{"formula": "rock salt cesium fluoride", "expt.": "C44 7.58 GPa (rocksalt)", "xc": "HSEsol", "elastic constant C33 [GPa]": 50.4, "elastic constant C44 [GPa]": 7.9, "elastic constant C66 [GPa]": 7.9}
{"formula": "rock salt lanthanum monosulfide", "xc": "LAK", "elastic constant C33 [GPa]": 180, "elastic constant C44 [GPa]": 23.2, "elastic constant C66 [GPa]": 23.2}
{"formula": "zinc-blende InP", "sg": "F-43m", "expt.": "C44 46 GPa", "xc": "revTPSS", "elastic constant C33 [GPa]": 89.4, "elastic constant C44 [GPa]": 40.7, "elastic constant C66 [GPa]": 40.7}
{"formula": "chromium germanium carbide MAX phase", "xc": "revPBE", "elastic constant C33 [GPa]": 309, "elastic constant C44 [GPa]": 93.0, "elastic constant C66 [GPa]": 73.9}
{"formula": "wolframite indium tantalate", "sg": "#13", "xc": "MS2", "elastic constant C33 [GPa]": 302, "elastic constant C44 [GPa]": 76.1, "elastic constant C66 [GPa]": 72.8}
{"formula": "half-Heusler zirconium nickel tin", "sg": "#216", "xc": "revPBE+D3", "elastic constant C33 [GPa]": 261, "elastic constant C44 [GPa]": 73.9, "elastic constant C66 [GPa]": 73.9}
{"formula": "cubic uranium dioxide", "expt.": "C44 64.1 GPa (cubic, single crystal, 298 K)", "xc": "optB86b-vdW", "elastic constant C33 [GPa]": 386, "elastic constant C44 [GPa]": 75.0, "elastic constant C66 [GPa]": 75.0}
{"formula": "crednerite CuMnO2", "xc": "PBE+D3", "elastic constant C33 [GPa]": 360, "elastic constant C44 [GPa]": 28.3, "elastic constant C66 [GPa]": 38.3}
{"formula": "YbAgGe", "sg": "P-62m", "expt.": "C33 39.7 GPa (ZrNiAl type, single crystal, 4.2 K, ultrasonic phase comparison), C44 34.4 GPa (single crystal, 4.2 K, zero magnetic field, ultrasonic phase comparison), C66 25 GPa (hexagonal, single crystal, 4.2 K, zero field, ultrasonic phase comparison)", "xc": "DFT-LDA", "elastic constant C33 [GPa]": 122, "elastic constant C44 [GPa]": 60.1, "elastic constant C66 [GPa]": 37.9}
{"formula": "Cr", "sg": "Im-3m", "expt.": "C44 99 GPa (bcc, 298 K)", "xc": "GGA-PBE", "elastic constant C33 [GPa]": 437, "elastic constant C44 [GPa]": 97.6, "elastic constant C66 [GPa]": 97.6}
{"formula": "zinc blende copper(I) iodide", "expt.": "C44 18.2 GPa (sphalerite)", "xc": "r2SCAN meta-GGA", "elastic constant C33 [GPa]": 55.8, "elastic constant C44 [GPa]": 23.9, "elastic constant C66 [GPa]": 23.9}
{"formula": "wurtzite InN", "sg": "P63mc", "expt.": "InN (P63mc): C33 265 GPa (film, grazing-incidence inelastic x-ray scattering), C44 55 GPa (film, grazing-incidence inelastic x-ray scattering), C66 58 GPa (film, grazing-incidence inelastic x-ray scattering)", "xc": "revPBE+D3", "elastic constant C33 [GPa]": 209, "elastic constant C44 [GPa]": 44.9, "elastic constant C66 [GPa]": 50.8}
{"formula": "lanthanum zirconate", "sg": "#227", "xc": "rVV10", "elastic constant C33 [GPa]": 263, "elastic constant C44 [GPa]": 86.4, "elastic constant C66 [GPa]": 86.4}
{"formula": "titanium tin carbide MAX phase", "sg": "#194", "xc": "MS2", "elastic constant C33 [GPa]": 281, "elastic constant C44 [GPa]": 103, "elastic constant C66 [GPa]": 97.2}
{"formula": "rutile manganese(II) fluoride", "sg": "#136", "expt.": "C33 167.6 GPa (rutile, single crystal, resonance frequency), C44 30.9 GPa (295 K, average of earlier room-temperature measurements), C66 69.7 GPa (295 K, average of earlier room-temperature measurements)", "xc": "r²SCAN0", "elastic constant C33 [GPa]": 180, "elastic constant C44 [GPa]": 30.8, "elastic constant C66 [GPa]": 77.5}
{"formula": "manganese aluminate spinel", "sg": "#227", "expt.": "C44 124.9 GPa (single crystal, Brillouin scattering)", "xc": "revPBE", "elastic constant C33 [GPa]": 241, "elastic constant C44 [GPa]": 93.6, "elastic constant C66 [GPa]": 93.6}